CrVTe2I in Pnma was studied in r2SCAN, where its calculated lowest direct bandgap equals 0.57 eV.

Ca4U2O9 in P3c1 was studied in r2SCAN, where its calculated lowest direct bandgap equals 1.84 eV.

BaCO3·H2O in P2_1/m was studied in HSE06, where its calculated lowest direct bandgap equals 6.43 eV.

Within HSE06, Cu2In2SiS6 in Cc is found to have a calculated lowest direct bandgap of 1.80 eV and a density of 4.11 g/cm³. Experiment gives Cu2In2SiS6 (monoclinic) a density of 4.2342 g/cm³ (X-ray density).

Ni3Cm4O9 in C2/m was studied in HSE06, where its calculated lowest direct bandgap equals 2.99 eV.

Within HSE06, LiSrLa2AsS3 in Pmn21 is found to have a calculated lowest direct bandgap of 0.94 eV.

Within PBE, KInSe2 in I-42d is found to have a calculated lowest direct bandgap of 1.41 eV. In the lab, KInSe2 (C2/c) shows an optical gap of 2.71 eV (at an unstated temperature, from a Tauc plot of absorption, on a film).

Within r2SCANh, GaN is found to have a calculated lowest direct bandgap of 3.13 eV, a density of 6.16 g/cm³ and an energy relative to the most stable decomposition products of -668 meV atom⁻¹. Measurements on it find a band gap of 3.5 eV (2H, 2 K, gap at Gamma) and a density of 6.1 g/cm³ (298 K).

Within r2SCAN, LiTaMoO6 in P-42_1m is found to have a calculated lowest direct bandgap of 2.71 eV.

Sr4P2Te in R-3m was studied in HSE06, where its calculated lowest direct bandgap equals 2.52 eV, its density equals 3.80 g/cm³ and its energy relative to the most stable decomposition products equals 18 meV atom⁻¹.

Within r2SCAN, SrPbWO5 in C2/m is found to have a calculated lowest direct bandgap of 3.02 eV.

Within HSEsol, Li2ZnGeSe4 in Pc is found to have a calculated lowest direct bandgap of 2.98 eV, a density of 4.25 g/cm³ and an energy relative to the most stable decomposition products of -20 meV atom⁻¹. In the lab, it shows a band gap of 2.5 eV (powder, diffuse reflectance) and a density of 4.193 g/cm³ (monoclinic, calculated from X-ray cell).

antiperovskite Rb3OBr was studied in HSE06, where its calculated lowest direct bandgap equals 1.58 eV.

K2CuNbSe4 in Fddd was studied in r2SCANh, where its calculated lowest direct bandgap equals 2.31 eV, its density equals 3.87 g/cm³ and its energy relative to the most stable decomposition products equals 10 meV atom⁻¹.

Within r2SCAN, HgF in I4/mmm is found to have a calculated lowest direct bandgap of 2.94 eV.

Within PBE, La2O2(CN2) in P-3m1 is found to have a calculated lowest direct bandgap of 3.80 eV.

scheelite SrWO4 in I41/a was studied in r2SCANh, where its calculated lowest direct bandgap equals 5.90 eV, its calculated band gap including spin-orbit coupling equals 5.85 eV, its density equals 6.36 g/cm³ and its energy relative to the most stable decomposition products equals -123 meV atom⁻¹. When it is measured, the density is 6.354 g/cm³ (scheelite).

Within HSE06, CaC2 in C2/m is found to have a calculated lowest direct bandgap of 4.26 eV.

Ti(HF2)F2 in C2/m was studied in HSE06, where its calculated lowest direct bandgap equals 2.89 eV.

Within HSE06, SrHg2F6 in P-6 is found to have a calculated lowest direct bandgap of 4.06 eV.

NaLu3MnF12 in P3 was studied in r2SCAN, where its calculated lowest direct bandgap equals 5.71 eV.

NiAuF4 in P2/m was studied in r2SCAN+U, where its calculated lowest direct bandgap equals 1.14 eV.

Te6Br2Cl2 in P-1 was studied in r2SCAN+rVV10, where its calculated lowest direct bandgap equals 0.52 eV.

Li2SiTeO6 in C2 was studied in r2SCAN, where its calculated lowest direct bandgap equals 4.30 eV.